Computed values

Q: What does DFT-r2SCAN give for a (11-21)-oriented surface of ZnRbP (No. 194)?
A: The γ$_{surf}$ is 0.47 J m-2.

Task: estimate the r2SCAN, against HSE06's band edges result for a Cu substitutional on Mg (Cu$_\text{Mg}$) in ordered MgSiAs$_{1.5}$P$_{0.5}$ (No. 5).
Answer: acceptor level above the VBM 0.75 eV, deepest defect level measured from the nearest band edge 0.75 eV, peak emission energy E$_{em}$ of the defect 0.98 eV and classical energy barrier to non-radiative capture at the defect 2.40 eV

Task: estimate the DFT-r2SCAN result for AlAcSr (No. 194).
Answer: ρ$_{calc}$ 5.33 g cm⁻³, decomposition energy (negative if stable) 47 meV atom⁻¹, cohesive energy (E$_{coh}$) 3.17 eV/atom and Fermi-level density of states 0.19 per eV per atom

Task: estimate the DFT-r2SCAN result for Zn$_{4}$CuRh$_{3}$ (No. 139).
Answer: volume per atom 13.1 Å³ per atom

Q: What does DFT-HSE06 give for CuYBaSe$_{3}$ (No. 63)?
A: The calculated direct gap E$_{g}$^dir is 2.09 eV and the bandgap calculated with spin–orbit coupling (SOC) is 1.68 eV.

Task: estimate the DFT-r2SCAN result for MgHf5N5 (C2/m).
Answer: formation energy -1.65 eV/atom

Task: estimate the r2SCAN+rVV10 result for CuGeAsSe (R3m).
Answer: K$_{0}$ 74 GPa

Q: What does r2SCAN+U give for V$_{2}$Pb$_{2}$O$_{7}$ (No. 14)?
A: The K$_{0}$ is 47 GPa.

Task: estimate the DFT-r2SCAN result for the (041) surface of NbWB (Cmcm).
Answer: work function Φ 4.97 eV

Q: What does the study of a defect (r2SCAN+rVV10, along one configuration coordinate) give for a Ni substitutional on Cu (Ni$_\text{Cu}$) in Ga$_{3}$Cu$_{3}$Te$_{4}$Se$_{2}$ (No. 5)?
A: The room-temperature linewidth of the acceptor emission band is 0.11 eV.

In experiments on B2O3 (Cmc21), the bulk modulus is 169.9 GPa (XRD equation of state).
Task: estimate the DFT-r2SCAN result for alpha-B$_{2}$O$_{3}$.
Answer: K$_{0}$ 51 GPa

Q: What does DFT-r2SCAN give for a (20-1)-oriented surface of IrMg$_{2}$Ge$_{2}$ (No. 12)?
A: The γ$_{surf}$ is 0.91 J m-2.

Task: estimate the DFT-PBEsol result for a neutral N vacancy in ScZr2N (P63/mmc) (N-rich).
Answer: defect formation energy 4.01 eV

As measured, Fe3Si2O8 (P21/c) has a density of 4.09 g/cm³ (laihunite).
Q: What does DFT-HSE06 give for laihunite (Fe$_{3}$Si$_{2}$O$_{8}$)?
A: The calculated direct gap E$_{g}$^dir is 1.94 eV, the ρ$_{calc}$ is 4.09 g cm⁻³ and the decomposition energy (negative if stable) is 62 meV atom⁻¹.

Q: What does r2SCAN+rVV10 give for a (100)-oriented surface of NaSnO$_{5}$As (No. 15)?
A: The γ$_{surf}$ is 0.79 J m-2.

Q: What does DFT-r2SCAN give for Pt$_{15}$OsSi$_{8}$ (No. 216)?
A: The formation energy is -0.74 eV/atom.